{"compound": "BaAl2", "space_group": "Fd-3m", "system": "on the lattice of CaAl2", "method": "SevenNet-l3i5 (machine-learned potential)", "v_L (polycrystal) [km s⁻¹]": 5.351, "transverse acoustic velocity v_T in polycrystalline form [km s⁻¹]": 2.293, "Debye temperature from elastic wave velocities [K]": 277.5}
{"compound": "cubic MoC", "space_group": "Fm-3m", "method": "CHGNet 0.3.0 (machine-learned potential)", "v_L (polycrystal) [km s⁻¹]": 6.256, "transverse acoustic velocity v_T in polycrystalline form [km s⁻¹]": 1.266, "Debye temperature from elastic wave velocities [K]": 196.8, "experiment": "MoC (phase not stated): Debye temperature 620 K"}
{"compound": "R8 Ge", "space_group": "R-3", "method": "GFN1-xTB (tight binding)", "v_L (polycrystal) [km s⁻¹]": 4.431, "transverse acoustic velocity v_T in polycrystalline form [km s⁻¹]": 2.526, "Debye temperature from elastic wave velocities [K]": 296.4, "experiment": "Ge (Fd-3m): longitudinal speed of sound 5.18 km/s (293 K), transverse speed of sound 3.1 km/s (293 K), Debye temperature 366 K"}
{"compound": "cubic Cu", "space_group": "Fm-3m", "method": "DFT (PBEsol)", "remark": "doubtful", "v_L (polycrystal) [km s⁻¹]": 5.201, "transverse acoustic velocity v_T in polycrystalline form [km s⁻¹]": 2.559, "Debye temperature from elastic wave velocities [K]": 381.3, "experiment": "longitudinal speed of sound 5.01 km/s (298 K), transverse speed of sound 2.33 km/s (polycrystal), Debye temperature 344 K (fcc, 0 K, from elastic constants)"}
{"compound": "cubic perovskite TiBaO3", "method": "PET-MAD-S 1.6 (machine-learned potential)", "v_L (polycrystal) [km s⁻¹]": 7.278, "transverse acoustic velocity v_T in polycrystalline form [km s⁻¹]": 4.339, "Debye temperature from elastic wave velocities [K]": 612.3, "experiment": "TiBaO3 (P4mm): longitudinal speed of sound 5.5 km/s, transverse speed of sound 3.03 km/s (293 K, sample density 5.5 g/cm3)"}
{"compound": "rock-salt MgS", "method": "SevenNet-l3i5 (machine-learned potential)", "v_L (polycrystal) [km s⁻¹]": 7.045, "transverse acoustic velocity v_T in polycrystalline form [km s⁻¹]": 4.055, "Debye temperature from elastic wave velocities [K]": 512.8}
{"compound": "cubic Co3Fe", "space_group": "Pm-3m", "method": "PET-OMat-S (machine-learned potential)", "v_L (polycrystal) [km s⁻¹]": 5.705, "transverse acoustic velocity v_T in polycrystalline form [km s⁻¹]": 2.952, "Debye temperature from elastic wave velocities [K]": 441.5}
{"compound": "cubic TlI", "space_group": "Fm-3m", "method": "DFT (PBE)", "remark": "doubtful", "v_L (polycrystal) [km s⁻¹]": 1.911, "transverse acoustic velocity v_T in polycrystalline form [km s⁻¹]": 0.995, "Debye temperature from elastic wave velocities [K]": 93.21, "experiment": "TlI (Cmcm): Debye temperature 103 K (polycrystal, calorimetric, specific heat at 1.7-20 K)"}
{"compound": "B1 PbTe", "method": "DFT (PBEsol)", "v_L (polycrystal) [km s⁻¹]": 3.133, "transverse acoustic velocity v_T in polycrystalline form [km s⁻¹]": 1.817, "Debye temperature from elastic wave velocities [K]": 186.6, "experiment": "longitudinal speed of sound 2910 m/s, or 2.91 km/s (300 K, ultrasonic pulse-echo), transverse speed of sound 1600 m/s (NaCl type), Debye temperature 125 K (cubic, single crystal)"}
{"compound": "rock-salt HgS", "system": "same cell size and shape as CdS", "method": "CHGNet 0.3.0 (machine-learned potential)", "v_L (polycrystal) [km s⁻¹]": 3.352, "transverse acoustic velocity v_T in polycrystalline form [km s⁻¹]": 0.992, "Debye temperature from elastic wave velocities [K]": 122.3, "experiment": "unstrained HgS (cinnabar, P3121): longitudinal speed of sound 2.4 km/s, transverse speed of sound 1.27 km/s; unstrained HgS (phase not stated): Debye temperature 152 K (calorimetric, extrapolated to 0 K)"}
{"compound": "cubic AgNi4Er", "space_group": "F-43m", "method": "MACE-MPA-0 (machine-learned potential)", "v_L (polycrystal) [km s⁻¹]": 4.790, "transverse acoustic velocity v_T in polycrystalline form [km s⁻¹]": 2.531, "Debye temperature from elastic wave velocities [K]": 349.4}
{"compound": "orthorhombic Al3As2Sb", "space_group": "C222", "method": "SevenNet-l3i5 (machine-learned potential)", "v_L (polycrystal) [km s⁻¹]": 5.055, "transverse acoustic velocity v_T in polycrystalline form [km s⁻¹]": 2.657, "Debye temperature from elastic wave velocities [K]": 298.2}
{"compound": "cubic SnCsBr3", "space_group": "Pm-3m", "method": "MACE-MPA-0 (machine-learned potential)", "v_L (polycrystal) [km s⁻¹]": 2.794, "transverse acoustic velocity v_T in polycrystalline form [km s⁻¹]": 1.526, "Debye temperature from elastic wave velocities [K]": 147.3}
{"compound": "AuCu3-type YSn3", "space_group": "Pm-3m", "method": "MACE-MPA-0 (machine-learned potential)", "v_L (polycrystal) [km s⁻¹]": 3.473, "transverse acoustic velocity v_T in polycrystalline form [km s⁻¹]": 1.606, "Debye temperature from elastic wave velocities [K]": 181.0, "experiment": "Debye temperature 210 K (calorimetric)"}
{"compound": "cubic ZnNi3", "space_group": "Pm-3m", "system": "same cell size and shape as Ni3Si", "method": "MACE-MPA-0 (machine-learned potential)", "v_L (polycrystal) [km s⁻¹]": 6.103, "transverse acoustic velocity v_T in polycrystalline form [km s⁻¹]": 3.018, "Debye temperature from elastic wave velocities [K]": 456.7}
{"compound": "BaPt2", "space_group": "Fd-3m", "method": "PET-MAD-S 1.6 (machine-learned potential)", "v_L (polycrystal) [km s⁻¹]": 3.454, "transverse acoustic velocity v_T in polycrystalline form [km s⁻¹]": 1.703, "Debye temperature from elastic wave velocities [K]": 205.4}
{"compound": "cubic Fe2TaSc", "space_group": "Fm-3m", "system": "same cell size and shape as TiTaFe2", "method": "SevenNet-l3i5 (machine-learned potential)", "v_L (polycrystal) [km s⁻¹]": 5.361, "transverse acoustic velocity v_T in polycrystalline form [km s⁻¹]": 2.235, "Debye temperature from elastic wave velocities [K]": 314.6}
{"compound": "Ni", "space_group": "Fm-3m", "method": "EAM (force field)", "v_L (polycrystal) [km s⁻¹]": 5.870, "transverse acoustic velocity v_T in polycrystalline form [km s⁻¹]": 3.181, "Debye temperature from elastic wave velocities [K]": 476.5, "experiment": "longitudinal speed of sound 5.48 km/s, transverse speed of sound 2.96 km/s (polycrystal, 293 K), Debye temperature 450 K (fcc)"}
{"compound": "cubic FeInO3", "space_group": "Pm-3m", "method": "PET-OMat-S (machine-learned potential)", "v_L (polycrystal) [km s⁻¹]": 5.583, "transverse acoustic velocity v_T in polycrystalline form [km s⁻¹]": 2.696, "Debye temperature from elastic wave velocities [K]": 398.5}
{"compound": "rock-salt KF", "method": "MACE-MPA-0+D3(BJ) (machine-learned potential)", "v_L (polycrystal) [km s⁻¹]": 4.699, "transverse acoustic velocity v_T in polycrystalline form [km s⁻¹]": 2.707, "Debye temperature from elastic wave velocities [K]": 334.5, "experiment": "longitudinal speed of sound 4.63 km/s (NaCl structure, polycrystal, derived from elastic constants and density, VRH average), transverse speed of sound 2.587 km/s (298 K), Debye temperature 336 K (calorimetric, low-temperature limit)"}
{"compound": "cubic Cd3Nb", "space_group": "Pm-3m", "method": "PET-OMat-S (machine-learned potential)", "v_L (polycrystal) [km s⁻¹]": 4.519, "transverse acoustic velocity v_T in polycrystalline form [km s⁻¹]": 2.514, "Debye temperature from elastic wave velocities [K]": 306.6}
{"compound": "cubic FeYO3", "space_group": "Pm-3m", "method": "PET-OMat-S (machine-learned potential)", "v_L (polycrystal) [km s⁻¹]": 6.058, "transverse acoustic velocity v_T in polycrystalline form [km s⁻¹]": 3.880, "Debye temperature from elastic wave velocities [K]": 560.9, "experiment": "FeYO3 (Pnma): longitudinal speed of sound 6.9 km/s (single crystal), transverse speed of sound 4000 m/s, or 4 km/s"}
{"compound": "cubic Pb3La", "space_group": "Pm-3m", "system": "same cell size and shape as LaSn3", "method": "PET-OMAD-S (machine-learned potential)", "v_L (polycrystal) [km s⁻¹]": 2.774, "transverse acoustic velocity v_T in polycrystalline form [km s⁻¹]": 0.962, "Debye temperature from elastic wave velocities [K]": 109.1}
{"compound": "cubic SrSe", "space_group": "Fm-3m", "system": "same cell size and shape as SrTe", "method": "SevenNet-l3i5+D3(BJ) (machine-learned potential)", "v_L (polycrystal) [km s⁻¹]": 2.986, "transverse acoustic velocity v_T in polycrystalline form [km s⁻¹]": 1.896, "Debye temperature from elastic wave velocities [K]": 187.5}
{"compound": "cubic Bi3Lu4P", "space_group": "Pm-3m", "system": "same cell size and shape as Lu4Sb3P", "method": "DFT (PBE)", "remark": "doubtful", "v_L (polycrystal) [km s⁻¹]": 3.605, "transverse acoustic velocity v_T in polycrystalline form [km s⁻¹]": 2.059, "Debye temperature from elastic wave velocities [K]": 228.3}
{"compound": "MgFeTi4O8", "space_group": "F-43m", "method": "MACE-MPA-0 (machine-learned potential)", "v_L (polycrystal) [km s⁻¹]": 7.454, "transverse acoustic velocity v_T in polycrystalline form [km s⁻¹]": 2.938, "Debye temperature from elastic wave velocities [K]": 440.8}
{"compound": "Sc3SnC", "space_group": "Pm-3m", "system": "on the lattice of Sc3AlC", "method": "PET-OMat-S (machine-learned potential)", "v_L (polycrystal) [km s⁻¹]": 6.745, "transverse acoustic velocity v_T in polycrystalline form [km s⁻¹]": 4.153, "Debye temperature from elastic wave velocities [K]": 517.1}
{"compound": "B1 InN", "method": "GFN1-xTB (tight binding)", "v_L (polycrystal) [km s⁻¹]": 5.452, "transverse acoustic velocity v_T in polycrystalline form [km s⁻¹]": 3.115, "Debye temperature from elastic wave velocities [K]": 424.1, "experiment": "InN (P63mc): Debye temperature 660 K (calorimetric, fit over narrow temperature range, heat capacity Debye fit)"}
{"compound": "cubic TiSiO4", "space_group": "F-43m", "method": "MACE-MPA-0+D3(BJ) (machine-learned potential)", "v_L (polycrystal) [km s⁻¹]": 8.685, "transverse acoustic velocity v_T in polycrystalline form [km s⁻¹]": 3.728, "Debye temperature from elastic wave velocities [K]": 456.7}
{"compound": "ThSi2", "space_group": "P6/mmm", "method": "DFT (PBEsol)", "v_L (polycrystal) [km s⁻¹]": 4.833, "transverse acoustic velocity v_T in polycrystalline form [km s⁻¹]": 2.554, "Debye temperature from elastic wave velocities [K]": 313.6}
{"compound": "cubic HgCd3Se4", "space_group": "P-43m", "method": "PET-OMAD-S (machine-learned potential)", "v_L (polycrystal) [km s⁻¹]": 3.368, "transverse acoustic velocity v_T in polycrystalline form [km s⁻¹]": 1.541, "Debye temperature from elastic wave velocities [K]": 169.7}
{"compound": "orthorhombic Al4P3As", "space_group": "Amm2", "method": "DFT (PBE)", "v_L (polycrystal) [km s⁻¹]": 7.219, "transverse acoustic velocity v_T in polycrystalline form [km s⁻¹]": 4.117, "Debye temperature from elastic wave velocities [K]": 489.9}